{"compound": "cubic InBSH₄", "space_group": "F4̄3m, cubic", "method": "PBEsol", "volume [Å³/atom]": 9.7}
{"compound": "Mo2Ru5Co", "space_group": "Amm2", "method": "LAK", "volume [Å³/atom]": 14.1}
{"compound": "orthorhombic TiO₂", "space_group": "Pnma, orthorhombic", "method": "PBEsol", "density [g/cm³]": 2.647, "mean distance to the nearest neighbour [Å]": 1.848, "lattice constant a [Å]": 5.986, "lattice constant b [Å]": 3.770, "lattice constant c [Å]": 8.882, "mean distance from the Ti site to its 5 nearest neighbours [Å]": 1.891, "measured": "TiO2 (rutile, P42/mnm): density 4.3 g/cm³ (298 K)"}
{"compound": "monoclinic NiCr₂P₂O₁₀", "space_group": "P2₁/c, monoclinic", "method": "PBE+U", "net moment [μB/atom]": 0.13}
{"compound": "tetragonal La₂CuAl", "space_group": "P4/mmm, tetragonal", "method": "r2SCAN", "density of states within about 0.2 eV of the Fermi level [states/eV per atom]": 0.785, "mean Fermi velocity [10⁵ m/s]": 3.532}
{"compound": "Cd6SeSTe4", "space_group": "P3", "method": "r2SCAN", "mean electron mass [m_e]": 0.10}
{"compound": "rhombohedral TlBiS₂", "space_group": "R3̄m, rhombohedral", "system": "+0.75% isotropic strain within the (0001) plane", "method": "WC", "energy relative to the unstrained cell [meV/atom]": 0.631, "mean in-plane stress, positive in tension [GPa]": 0.550}
{"compound": "SrPbAsI", "space_group": "Pmm2", "method": "LDA", "energy of formation [eV/atom]": -0.70}
{"compound": "BaMnSn2", "space_group": "I4/mmm", "method": "PBEsol", "net moment [μB/atom]": 0.00}
{"compound": "cubic SrBF₄I", "space_group": "F4̄3m, cubic", "method": "LAK", "computed band gap [eV]": 5.29}
{"compound": "half-Heusler ScPtSb", "space_group": "F-43m", "method": "PBEsol", "density [g/cm³]": 9.557, "mean distance to the nearest neighbour [Å]": 2.733, "lattice constant a [Å]": 6.312, "mean distance from the Pt site to its 8 nearest neighbours [Å]": 2.733, "measured": "a = 6.312 Å (powder)"}
{"compound": "orthorhombic Si₂As₂O", "space_group": "Cmc2₁, orthorhombic", "system": "(100) biaxial strain, ε∥ = -2.25%, ε⊥ = 0", "method": "PBEsol", "hole mass (harmonic mean over directions) [m_e]": 0.512, "energy relative to the unstrained cell [meV/atom]": 4.041, "mean in-plane stress, positive in tension [GPa]": -1.421}
{"compound": "Mn2SeTe", "space_group": "R-3m", "system": "+1.2% shear strain between [11-20] and [1-100]", "method": "PBE", "net moment [μB/atom]": 0.00}
{"compound": "B3 BeSe", "method": "PBEsol", "shear modulus (Hill average) [GPa]": 53.68, "Young's modulus (Hill average) [GPa]": 131.4, "elastic constant C11 [GPa]": 130.9, "elastic constant C12 [GPa]": 53.79, "elastic constant C44 [GPa]": 66.97}
{"compound": "tetragonal Mn₃Fe₃Zr₂N₂", "space_group": "P4̄m2, tetragonal", "method": "LDA", "energy of formation [eV/atom]": -0.61}
{"compound": "trigonal MgCdZn₂O₄", "space_group": "P3m1, trigonal", "system": "P3m1 ordering, 30% unlike pairs", "method": "SevenNet-0 (machine-learned potential)", "shear modulus (Hill average) [GPa]": 32.62, "Young's modulus (Hill average) [GPa]": 89.33, "elastic constant C11 [GPa]": 156.7, "elastic constant C12 [GPa]": 90.59, "elastic constant C13 [GPa]": 86.43, "elastic constant C33 [GPa]": 189.3}